[PBE] cubic SnGe [No. 216]: volume = 30.2 Å^3/atom
[r²SCAN+D3(BJ)-ATM] monoclinic Ti3IrSi4 [No. 6], -1.5% [100] uniaxial strain: volume = 14.1 Å^3/atom
[SevenNet-0 (machine-learned potential)] monoclinic HfTaMoSi6 [No. 3], biaxial ε_∥ = +1.2%, (100) plane: volume = 14.9 Å^3/atom
[PW91] Na2CoMnO4 [I-4m2] (remark: doubtful): volume = 10.5 Å^3/atom
[PBE] orthorhombic CdZn3O4 [No. 38], biaxial ε_∥ = +0.5%, (001) plane: volume = 13.5 Å^3/atom
[LDA] rhombohedral Cd2SeTe [No. 166]: volume = 24.2 Å^3/atom
[PBEsol] tetragonal LaYSc2O6 [No. 121]: volume = 12.5 Å^3/atom
[r2SCAN] gamma-Si3N4 [Fd-3m], at 15 GPa: volume = 7.9 Å^3/atom; vs expt.: Si3N4 (P63/m) at ambient pressure: volume 10.42 Å³/atom (diffraction)
[PBEsol] tetragonal WVN2 [No. 123]: volume = 9.4 Å^3/atom
[PBEsol] orthorhombic Mg3CoF8 [No. 65]: volume = 11.0 Å^3/atom
[LDA] monoclinic Ga8P3As2Sb3 [No. 6], biaxial ε_∥ = +1.2%, (100) plane: volume = 23.8 Å^3/atom
[MACE-MPA-0+D3(BJ) (machine-learned potential)] wurtzite magnesium telluride [No. 186]: volume = 33.0 Å^3/atom; vs expt.: volume 33.00 Å³/atom (diffraction)
[PET-MAD-S 1.6 (machine-learned potential)] tetragonal RbCu4Te3 [No. 123]: volume = 23.9 Å^3/atom
[PET-MAD-S 1.6 (machine-learned potential)] monoclinic Cd2Bi2O7 [No. 12]: volume = 16.6 Å^3/atom
[PBEsol] orthorhombic NiS3 [No. 47]: volume = 13.8 Å^3/atom
[MACE-MPA-0+D3(BJ) (machine-learned potential)] orthorhombic MgPbZnS3 [No. 44], at a pressure of 6 GPa: volume = 18.4 Å^3/atom
[BLYP] orthorhombic RhCu3 [No. 67]: volume = 13.4 Å^3/atom
[r²SCAN+rVV10] monoclinic YIn2AlN4 [No. 10]: volume = 12.1 Å^3/atom
[AM05] tetragonal Ni6MgAlC2 [No. 123]: volume = 10.5 Å^3/atom
[LDA] tetragonal InGaBi2 [No. 123], biaxial ε_∥ = +1.5%, (001) plane: volume = 26.5 Å^3/atom
[PET-MAD-S 1.6 (machine-learned potential)] tetragonal Al5As4Sb [No. 119]: volume = 24.2 Å^3/atom
[PBE] BaCaLuAsO6 [P42/mmc], +2% biaxial strain in the (001) plane: volume = 13.5 Å^3/atom
[PET-MAD-S 1.6+D3(BJ) (machine-learned potential)] orthorhombic SnGeO4 [No. 30]: volume = 10.4 Å^3/atom
[PET-MAD-S 1.6 (machine-learned potential)] tetragonal Sc2InN3 [No. 139], biaxial ε_∥ = -0.5%, (001) plane: volume = 11.7 Å^3/atom